First-principles data

Within SevenNet-l3i5 (machine-learned potential), the (110) surface of TiCoBi (space group F-43m) (8.4 Å film) is found to have a surface energy of 1.2 J/m².

A nanosheet of 3R-molybdenum diselenide (2L) was studied in WC (remark: doubtful), where its electron affinity equals 3.9 eV.

The (001) face of MgO5Zr2 (space group Cmcm) (film thickness 5.2 Å) was studied in PBE+rVV10L (remark: doubtful: it includes the strain energy of another functional's geometry), where its surface energy equals 1.6 J/m².

A Bi_{Mo} center (site 1 of 2) in CMo2N3Ta2 (space group P3m1) (12.5% Bi doping) was studied in GGA-PBEsol, where its lattice constant a equals 2.950 Å, its lattice constant c equals 11.48 Å, its mean distance from the doped site to its 6 nearest neighbours equals 2.401 Å and its change in volume per atom equals 3.869 %.

Within GGA-PBE, zirconium nitride (space group P63/mmc) (remark: doubtful) is found to have a mean Fermi velocity of 4.580 10⁵ m/s.

Within r²SCAN, the (001) face of calcium iodide (space group Pnnm) (film thickness 6.8 Å) is found to have a mean distance to the nearest neighbour of 3.040 Å, a distance between the film's outermost nuclei of 4.763 Å and a shortest distance between two atoms of 3.029 Å.

Within r²SCAN, the (001) surface of rutile GeO2 (space group P42/mnm) (4.3 Å film) is found to have an ionization energy of 7.2 eV.

The (100) face of Mg3O5Zn2 (space group C2/m) (film thickness 4.4 Å) was studied in GGA-PBE, where its ionization energy equals 4.3 eV.

Within GGA-PBE, the (110) face of CuNiO4 (space group Imma) (film thickness 7.9 Å) (remark: doubtful: it includes the strain energy of another functional's geometry) is found to have a surface energy of 0.7 J/m².

Within LDA, BiSbTe3 (space group Cm) (remark: doubtful: the gap is so narrow that the bands may be crossed or inverted) is found to have a theoretical band gap of 0.0 eV.

Within WC, a neutral Va_{Pd} center in Ga2LiPd (space group Fm-3m) (32-site supercell) is found to have a density of states within about 0.4 eV of the Fermi level of 0.271 states/eV per atom.

Within r²SCAN, a Nb_{Ta} center in Si2TaTi (space group P-6m2) (1/9 substitution) (remark: doubtful: the cells may differ in a second way, such as a distortion that only some of them made, so their differences needn't come from the stated change) is found to have a lattice constant a of 2.947 Å.

LiTiO2 (space group P4/mmm) was studied in GGA-PBE, where its lattice constant a equals 2.970 Å and its lattice constant c equals 3.977 Å.

Al4Ta3NbO16 (space group Immm) was studied in HSE06@PBE, where its theoretical band gap equals 3.6 eV.

Within GGA-PBE, a nanosheet of NbS4W is found to have a work function of 5.9 eV.

The (100) face of Mg2N4SiSn (space group I-4) (film thickness 7.1 Å) was studied in GGA-PBEsol, where its work function equals 5.4 eV.

Within GGA-PBEsol, B2 OsTi (space group Pm-3m) is found to have a density of states within about 0.4 eV of the Fermi level of 0.206 states/eV per atom.

The (0001) surface of ScCd3 (space group P63/mmc) (9.6 Å film) was studied in GGA-PBEsol, where its surface energy equals 1.0 J/m².

The (010) surface of ZrTiSi2 (space group Pmn21) (6.7 Å film) was studied in GGA-PBEsol, where its theoretical band gap equals 0.0 eV.

Within HSE06@PBE, the (001) face of KNaTe (space group Pnma) (film thickness 4.6 Å) is found to have an ionization energy of 3.7 eV.

Within rev-vdW-DF2, a nanosheet of silicon carbide (space group P-6m2) (4L) (remark: doubtful) is found to have an ionization energy of 5.4 eV. In the lab, SiC (phase not stated) shows an ionisation energy of 6.46 eV (p-type; sum of electron affinity and band gap).

The (10-10) face of BaCu (space group P63/mmc) (film thickness 3.9 Å) was studied in PBE+D3(BJ), where its theoretical band gap equals 0.0 eV.

Cd2Hg3Se2Te3 (space group Imm2) was studied in Stillinger-Weber (force field) (remark: without LO-TO splitting), where its highest zone-center phonon equals 230 cm⁻¹.

Within GGA-PBE, the (110) face of Hg2Mg (space group I4/mmm) (film thickness 11.1 Å) is found to have a density of states within about 0.2 eV of the Fermi level of 0.347 states/eV per atom.

The (11-20) face of Si3Sn (space group P3m1) (slab thickness 4.0 Å, H-passivated) was studied in GGA-PBEsol, where its electron affinity equals 2.8 eV.

Within GFN1-xTB (tight binding), an As_{Si} center (site 5 of 6) in Ge2Si3 (space group R3m) (1/24 substitution) is found to have a theoretical widest gap near the Fermi level of 0.211 eV and a theoretical gap between filled and empty levels of 0.000 eV.

Within GGA-PBE, the (010) face of MoSi8W3 (space group Cmmm) (film thickness 7.9 Å) is found to have a mean distance to the nearest neighbour of 2.549 Å, a distance between the film's outermost nuclei of 6.376 Å and a shortest distance between two atoms of 2.528 Å.

AlHg2In3Se8 (space group C2) was studied in PET-OMAD-S (machine-learned potential), where its shear modulus (Hill average) equals 16.19 GPa, its Young's modulus (Hill average) equals 41.24 GPa, its highest zone-centre vibration of the computed cell equals 356.9 cm⁻¹ and its energy of mixing from HgIn2Se4 and HgAl2Se4 in the I-4 structure equals 2.276 meV/atom.

A neutral Ba vacancy (9-fold site) in Ba3Zr2O7 (space group I4/mmm) (24-atom cell) was studied in LDA, where its net spin moment of the cell equals 2 μB and its largest spin moment on one atom equals 0.314 μB.

A nanosheet of SSeW (space group R3m) (number of layers: 1) was studied in RPBE, where its theoretical smallest direct gap equals 1.812 eV. In experiments on SSeW (alloy, P63/mmc), the optical gap is 1.77 eV (1 layer, micro-photoluminescence peak).

Within GGA-PBE, the (11-20) face of CdMgS2 (space group P3m1) (film thickness 10.2 Å) is found to have an electron affinity of 3.9 eV.

In substituting for Ge in CaHgGeSe3 (space group P-6) (1 in 6) was studied in MACE-MPA-0 (machine-learned potential), where its substitution energy equals -0.7 eV.